First-principles data

NbAuLi (Cmme, #67)
functional: HSE06 hybrid DFT
remark: without LO-TO splitting
highest-frequency Γ mode without LO–TO splitting: 353 cm⁻¹

OsRuFe2P8 (C2/m), +2% uniaxial strain along [001]
functional: DFT (PBEsol)
remark: without LO-TO splitting
highest-frequency Γ mode without LO–TO splitting: 499 cm⁻¹

W3Te5Se (Cm)
functional: r²SCAN+rVV10
remark: without LO-TO splitting
highest-frequency Γ mode without LO–TO splitting: 261 cm⁻¹

Pd₄InGaAl₄ (C2/m, #12)
functional: r2SCAN meta-GGA
remark: without LO-TO splitting
highest-frequency Γ mode without LO–TO splitting: 334 cm⁻¹

CaAu₂Sn₂ (I4/mmm, #139)
functional: HISS
remark: without LO-TO splitting
highest-frequency Γ mode without LO–TO splitting: 203 cm⁻¹

Sc₂AlF₉ (P3̄m1, #164), (0001)-plane biaxial strain: -2.4%, cell clamped out of plane
functional: r2SCAN meta-GGA
remark: without LO-TO splitting
highest-frequency Γ mode without LO–TO splitting: 758 cm⁻¹

Cu2Al (C2/m)
functional: EAM (force field)
remark: doubtful: it relaxed to a cell whose proportions differ from the given one's by over 8%; without LO-TO splitting
highest-frequency Γ mode without LO–TO splitting: 310 cm⁻¹

delafossite PdCoO2 (R-3m), +1.5% uniaxial strain along [1-100], other dimensions held
functional: r2SCAN meta-GGA
remark: without LO-TO splitting
highest-frequency Γ mode without LO–TO splitting: 704 cm⁻¹
experiment: unstrained PdCoO2 (delafossite, R-3m): highest zone-centre phonon = 730 cm⁻¹ (single crystal)

CsLiZrBr4Cl2 (C2)
functional: DFT (PBEsol)
remark: without LO-TO splitting
highest-frequency Γ mode without LO–TO splitting: 315 cm⁻¹

BaPtGa (P63/mmc)
functional: DFT (PBEsol)
remark: without LO-TO splitting
highest-frequency Γ mode without LO–TO splitting: 192 cm⁻¹

Hf₂VIn (P4/mmm, #123)
functional: DFT (PBEsol)
remark: without LO-TO splitting
highest-frequency Γ mode without LO–TO splitting: 206 cm⁻¹

MnCo2AgN (P4/mmm)
functional: r2SCAN meta-GGA
remark: without LO-TO splitting
highest-frequency Γ mode without LO–TO splitting: 628 cm⁻¹

SiS₂ (P3₂21, #154), under 1.5 GPa pressure
functional: r²SCAN+D3(BJ)-ATM
remark: without LO-TO splitting
highest-frequency Γ mode without LO–TO splitting: 558 cm⁻¹
experiment: SiS2 (bulk chain structure of edge-sharing tetrahedra, Ibam) at ambient pressure: highest zone-centre phonon = 630 cm⁻¹ (Raman)

WMnMoAl (F4̄3m, #216), at the lattice parameters of WMnFeAl
functional: DFT (PBEsol)
remark: without LO-TO splitting
highest-frequency Γ mode without LO–TO splitting: 413 cm⁻¹

Ca3BeN2O (P4/mmm), on the lattice of Sr3BeN2O
functional: HSE06 hybrid DFT
remark: without LO-TO splitting
highest-frequency Γ mode without LO–TO splitting: 1104 cm⁻¹

Sc3Te2Se (P-3m1), -4.5% uniaxial strain along [0001]
functional: r2SCAN meta-GGA
remark: without LO-TO splitting
highest-frequency Γ mode without LO–TO splitting: 232 cm⁻¹

CSi₄ (I4̄m2, #119)
functional: PET-OMat-S (machine-learned potential)
remark: without LO-TO splitting
highest-frequency Γ mode without LO–TO splitting: 635 cm⁻¹

NaPbCl₃ (Pm, #6)
functional: SevenNet-0 (machine-learned potential)
remark: without LO-TO splitting
highest-frequency Γ mode without LO–TO splitting: 204 cm⁻¹

CaMgBiBr (R-3m)
functional: PET-MAD-S 1.6+D3(BJ) (machine-learned potential)
remark: without LO-TO splitting
highest-frequency Γ mode without LO–TO splitting: 243 cm⁻¹

Cd₂Zn₃S₂Se₃ (Imm2, #44), (001)-plane biaxial strain: +1.5%
functional: DFT (PBEsol)
remark: without LO-TO splitting
highest-frequency Γ mode without LO–TO splitting: 289 cm⁻¹

Na₂CuAsS₄ (I4̄2m, #121)
functional: r2SCAN meta-GGA
remark: without LO-TO splitting
highest-frequency Γ mode without LO–TO splitting: 379 cm⁻¹

Mo₄STe₇ (P3m1, #156), under uniaxial strain of -1% in the [0001] direction
functional: r²SCAN+rVV10
remark: without LO-TO splitting
highest-frequency Γ mode without LO–TO splitting: 375 cm⁻¹

Al₂SnTe (I4̄2d, #122)
functional: PET-OMat-S (machine-learned potential)
remark: without LO-TO splitting
highest-frequency Γ mode without LO–TO splitting: 326 cm⁻¹

Mg₃PCl₃ (Pm, #6)
functional: r2SCAN meta-GGA
remark: without LO-TO splitting
highest-frequency Γ mode without LO–TO splitting: 439 cm⁻¹

1T-VSe2 (P-3m1), +0.8% biaxial strain in the (0001) plane
functional: DFT-LDA
remark: without LO-TO splitting
highest-frequency Γ mode without LO–TO splitting: 356 cm⁻¹

InGaPAs (Pmm2)
functional: DFT (PBEsol)
remark: without LO-TO splitting
highest-frequency Γ mode without LO–TO splitting: 319 cm⁻¹

RbNa2P (Pmmn)
functional: PBEsol+D3(BJ)
remark: without LO-TO splitting
highest-frequency Γ mode without LO–TO splitting: 250 cm⁻¹

Zn₄SSe₃ (I4̄2m, #121), +2% strain along [001], no Poisson relaxation
functional: DFT (PBEsol)
remark: without LO-TO splitting
highest-frequency Γ mode without LO–TO splitting: 288 cm⁻¹

ZrAgGa (C2/m)
functional: DFT (PBEsol)
remark: without LO-TO splitting
highest-frequency Γ mode without LO–TO splitting: 261 cm⁻¹

Nb2Mo3 (R-3m)
functional: r2SCAN meta-GGA
remark: without LO-TO splitting
highest-frequency Γ mode without LO–TO splitting: 245 cm⁻¹

Sn₂PtS₃Se₃ (P3m1, #156), under uniaxial strain of -2.4% in the [0001] direction
functional: PET-OMat-S+D3(BJ) (machine-learned potential)
remark: without LO-TO splitting
highest-frequency Γ mode without LO–TO splitting: 320 cm⁻¹

IrCu (I4₁/amd, #141)
functional: rev-vdW-DF2
remark: without LO-TO splitting
highest-frequency Γ mode without LO–TO splitting: 226 cm⁻¹